First-principles data

GeSi5N8 [R-3m]
functional: GFN1-xTB (tight binding)
m$_e$*: 0.38 m0

ordered MoSe$_{0.25}$Te$_{1.75}$ [P3m1, #156]
functional: GLLB-SC
m$_e$*: 0.78 m0

PbTiO$_3$ [Amm2, #38]
functional: r2SCAN meta-GGA
m$_e$*: 0.90 m0

ordered Hf$_{0.75}$Zr$_{0.25}$O$_2$ [Pmm2, #25]
functional: GGA-PBE
remark: doubtful
m$_e$*: 0.90 m0

ordered GaP$_{0.4}$As$_{0.4}$Sb$_{0.2}$ [I$\bar{4}$m2, #119]
functional: GGA-PBEsol
m$_e$*: 0.04 m0

MgZnW2O8 [P2]
functional: GGA-PBEsol
m$_e$*: 1.68 m0

ordered Mg$_2$Hf$_{0.5}$Ti$_{0.5}$O$_4$ [C2/m, #12]
functional: rVV10
remark: doubtful
m$_e$*: 1.87 m0

ordered Sn$_{0.5}$Ge$_{0.25}$Si$_{0.25}$O$_2$ [P2/m, #10], +1.5% isotropic strain within the (001) plane
functional: GGA-PBEsol
m$_e$*: 0.22 m0

La$_2$Si$_2$O$_7$ [P2$_1$/m, #11], ε$_{biax}$ = +1.5% in the (001) plane, all other strains zero
functional: r2SCAN meta-GGA
remark: doubtful: two programs disagree under PBEsol
m$_e$*: 1.01 m0

rock salt AgBr, ε$_{biax}$ = +1% in the (111) plane, all other strains zero
functional: AM05
m$_e$*: 0.20 m0
experiment: unstrained AgBr (Fm-3m): electron mass = 0.215 m_e

Mg$_3$FeSi$_2$O$_8$ [Pmc2$_1$, #26], under uniaxial strain of +1.5% in the [010] direction
functional: r2SCAN meta-GGA
m$_e$*: 2.78 m0

wurtzite InP [P6$_3$mc, #186]
functional: PBE+D3(BJ)
m$_e$*: 0.06 m0
experiment: InP (P63mc): electron mass = 0.078 m_e (nanostructure, along c, magneto-photoluminescence up to 29 T)